{"compound": "zinc-blende gallium arsenide", "system": "(111) biaxial strain, ε∥ = -4.5%, ε⊥ = 0", "experimental value": "unstrained GaAs (zincblende, F-43m): electron mass 0.07 m_e", "method": "WC", "remark": "doubtful", "effective mass of electrons [m_0]": 0.05}
{"compound": "Al2YScN4", "space_group": "R3m, #160", "method": "PET-OMat-S (machine-learned potential)", "G_VRH [GPa]": 124.8, "Hill-averaged Young's modulus [GPa]": 308.7, "elastic constant C11 [GPa]": 378.4, "elastic constant C12 [GPa]": 126.0, "elastic constant C13 [GPa]": 73.13, "elastic constant C33 [GPa]": 457.4}
{"compound": "AlGaN2", "space_group": "R3m, #160", "system": "(0001) in-plane biaxial strain of +1.6%", "method": "GW (G₀W₀@PBE)", "computed direct gap Eg,dir [eV]": 3.844}
{"compound": "TiS2", "space_group": "I41/amd", "experimental value": "TiS2 (C2/m): volume 39.12 Å³/atom (diffraction)", "method": "revTPSS", "volume per atom [Å³/atom]": 19.4}
{"compound": "bcc niobium", "system": "under 3 GPa", "experimental value": "Nb (Im-3m) at ambient pressure: volume 18.56 Å³/atom (diffraction)", "method": "DFT-PBEsol", "volume per atom [Å³/atom]": 17.2}
{"compound": "ScInN2", "space_group": "R3m, #160", "method": "PET-OMAD-S (machine-learned potential)", "remark": "without LO-TO splitting", "top zone-centre optical mode [cm^-1]": 584}
{"compound": "Al3NiPt", "space_group": "P3m1, #156", "method": "PET-OMat-S (machine-learned potential)", "softest optical mode frequency at q = 0 (negative if unstable) [cm^-1]": 142.1}
{"compound": "VTi2C2N", "space_group": "I4mm, #107", "method": "DFT-PBEsol", "remark": "without LO-TO splitting", "top zone-centre optical mode [cm^-1]": 680}
{"compound": "Zn2Li2AsP", "space_group": "P-4m2, #115", "system": "(1,1) superlattice", "method": "HSE06@PBE", "computed E_gap [eV]": 1.57}
{"compound": "Nb3Ag", "space_group": "Pm-3m", "method": "DFT (r2SCAN)", "volume per atom [Å³/atom]": 17.7}
{"compound": "rock-salt barium sulfide", "space_group": "Fm-3m, #225", "system": "under 1.5 GPa", "experimental value": "BaS (Fm-3m) at ambient pressure: highest zone-centre phonon 150 cm⁻¹ (infrared reflection TO mode)", "method": "PET-OMAD-S (machine-learned potential)", "remark": "without LO-TO splitting", "top zone-centre optical mode [cm^-1]": 155}
{"compound": "Rb4ClF3", "space_group": "Pm-3m, #221", "method": "DFT-PBEsol", "transverse elastic wave velocity in the polycrystal [km/s]": 1.849, "Debye characteristic temperature from elastic data [K]": 206.1}
{"compound": "B2 YRh", "space_group": "Pm-3m", "method": "DFT-PBEsol", "remark": "doubtful", "direction-averaged Drude plasma frequency [eV]": 4.265}
{"compound": "B2 cobalt aluminide", "system": "under 5 GPa", "method": "DFT (r2SCAN)", "e-ph coupling constant": 0.054, "electron mean free path at 300 K [nm]": 90.80}
{"compound": "InAl3P4", "space_group": "P-43m, #215", "method": "DFT-PBEsol", "G_VRH [GPa]": 41.67, "Hill-averaged Young's modulus [GPa]": 106.9, "maximum phonon frequency at Γ (simulation cell) [cm^-1]": 424.1, "energy relative to the composition-weighted average of InP and AlP in their F-43m forms [meV/atom]": 8.925, "Poisson's ratio (Voigt–Reuss–Hill average)": 0.282, "empirically predicted hardness HV [GPa]": 6.292}
{"compound": "ZnBeS2", "space_group": "P-4m2, #115", "system": "-3.6% strain along the [100] axis, no transverse cell relaxation", "method": "HSEsol", "computed E_gap [eV]": 3.60}
{"compound": "HgMgS2", "space_group": "P-4m2, #115", "system": "(001) in-plane biaxial strain of +1%", "method": "DFT-PBEsol", "volume per atom [Å³/atom]": 24.0}
{"compound": "NaPCO", "space_group": "R3m, #160", "method": "SevenNet-0 (machine-learned potential)", "ΔEf [eV atom⁻¹]": -0.55}
{"compound": "TiLu3N4", "space_group": "Pm-3m, #221", "method": "PET-OMAD-S (machine-learned potential)", "K0 [GPa]": 192}
{"compound": "Ag3LiBr4", "space_group": "Pm-3m, #221", "method": "PET-OMAD-S (machine-learned potential)", "transverse elastic wave velocity in the polycrystal [km/s]": 1.340, "Debye characteristic temperature from elastic data [K]": 159.7}
{"compound": "Cu3Au-type AuAg3", "method": "RPBE", "remark": "doubtful", "electronic DOS in a window of about ±0.2 eV centered on the Fermi energy [states/eV per atom]": 0.311, "average Fermi velocity [10⁵ m/s]": 10.63}
{"compound": "AlGaSb2", "space_group": "R-3m, #166", "method": "DFT (r2SCAN)", "volume per atom [Å³/atom]": 23.7}
{"compound": "Cd2STe", "space_group": "P-4m2, #115", "system": "(001) in-plane biaxial strain of +1.5%", "method": "PBE+D3(BJ)", "ΔE vs. the undeformed cell [meV/atom]": 1.368, "average in-plane stress (σxx + σyy)/2 (tensile > 0) [GPa]": 0.564}
{"compound": "purple plague (AuAl2)", "space_group": "Fm-3m", "system": "at 10 GPa", "experimental value": "AuAl2 (Fm-3m) at ambient pressure: volume 18.00 Å³/atom (diffraction)", "method": "EAM (force field)", "volume per atom [Å³/atom]": 17.6}